M06-SX run on VCu (P4/mmm), on the lattice of VRh finished: computed E_gap = 0.00 eV
MS1 run on OsGe (P2_13) finished: formation energy = 0.10 eV atom⁻¹
HSE06+BSE run on xenon (P6_3/mmc) finished: exciton binding energy (lowest direct state) = 1.541 eV, energy of the first bright exciton = 5.842 eV, n(589 nm) with excitonic effects = 1.594 [measured: Xe (solid, Fm-3m): exciton binding energy = 1 eV (Frenkel exciton, gap minus lowest exciton energy), refractive index = 1.49 (40 K)]
DFT-LDA run on rubidium tetrafluoroaurate (P4/mmm), at 10 GPa finished: density of electronic states g(E) within roughly 0.2 eV on either side of the Fermi level = 0.151 states/eV per atom
HSE06 hybrid DFT run on Mg2Ti4CN (P-3m1) finished: computed E_gap = 0.00 eV
r²SCAN+rVV10 run on Ti2P (Pnma) finished: density of electronic states g(E) within roughly 0.4 eV on either side of the Fermi level = 0.744 states/eV per atom
r²SCAN+rVV10 run on Co3AuAl4 (P3m1) finished: B_0 = 134 GPa
DFT (PBEsol) run on delafossite CuInO2 (R-3m), +4.5% shear strain between [1-100] and [11-20] (remark: doubtful) finished: hole effective mass m_h* harmonically averaged over directions = 1.971 m₀
r2SCAN meta-GGA run on TiNb3Co7Cu (R3m) (remark: doubtful: it includes the strain energy of another functional's geometry) finished: formation energy = -0.01 eV atom⁻¹
HISS run on ZrPd5Ga (P4/mmm) finished: computed E_gap = 0.00 eV
HSE06 hybrid DFT run on Ga2SeSTe (Cc), +1.5% shear strain between [010] and [001] finished: computed E_gap = 2.76 eV
DFT (PBEsol) run on Co4Pt5Cu (P4/mmm), +3% biaxial strain in the (001) plane, other dimensions held finished: net spin moment = 0.97 μB/atom
HLE16 run on bismuth dioxide (C2/c), +3% biaxial strain in the (100) plane, other dimensions held finished: computed E_g^dir = 0.982 eV [measured: unstrained BiO2 (monoclinic, C2/c): optical gap = 2.0 eV (powder, UV-Vis diffuse reflectance)]
PET-MAD-S 1.6 (machine-learned potential) run on Hg2Zn3S4Se (I-4m2) finished: elastic constant C44 = 29.71 GPa, Voigt-Reuss-Hill Poisson ratio ν_VRH = 0.343, longitudinal sound velocity v_l (polycrystalline) = 3.978 km s⁻¹, transverse acoustic velocity v_T in polycrystalline form = 1.942 km s⁻¹, Debye temperature from elastic wave velocities = 229.6 K
DFT (PBEsol) run on TiCdMg2 (P4/mmm) finished: mean atomic volume = 19.2 A^3/atom
CAM-B3LYP run on 2H-ScCuO2 finished: computed E_g^dir = 7.006 eV [measured: ScCuO2 (3-layer polytype, R-3m): optical gap = 3.88 eV (powder, UV-vis absorption spectra)]
rev-vdW-DF2 run on Zr6MoCu (Pmmm) finished: density of electronic states g(E) within roughly 0.2 eV on either side of the Fermi level = 1.105 states/eV per atom
WC run on Ag2CuIn2 (C2/m), +1.5% biaxial strain in the (010) plane finished: density of electronic states g(E) within roughly 0.2 eV on either side of the Fermi level = 0.309 states/eV per atom
DFT (PBEsol) run on Nb4Ni3PtSi8 (I-42m) finished: mean atomic volume = 13.9 A^3/atom
PBEsol+DMFT run on Zr8Co2N (C2/m), -2.4% uniaxial strain along [010] finished: computed E_gap = 0.00 eV
DFT (PBEsol) run on cadmium germanium phosphide chalcopyrite finished: computed E_gap = 0.80 eV [measured: band gap = 1.8 eV (chalcopyrite, 298 K)]
PET-MAD-S 1.6+D3(BJ) (machine-learned potential) run on Mg2CdZnTe4 (I-42m), +2% biaxial strain in the (001) plane finished: mean atomic volume = 32.4 A^3/atom
DFT (PBEsol) run on SrVNiAs2 (I-4m2) finished: mean atomic volume = 19.0 A^3/atom
r2SCAN meta-GGA run on M-carbon (C) (C2/m) (remark: without LO-TO splitting) finished: top zone-centre optical mode = 1409 cm^-1 [measured: C (diamond, Fd-3m): highest zone-centre phonon = 1332 cm⁻¹ (single crystal, Raman)]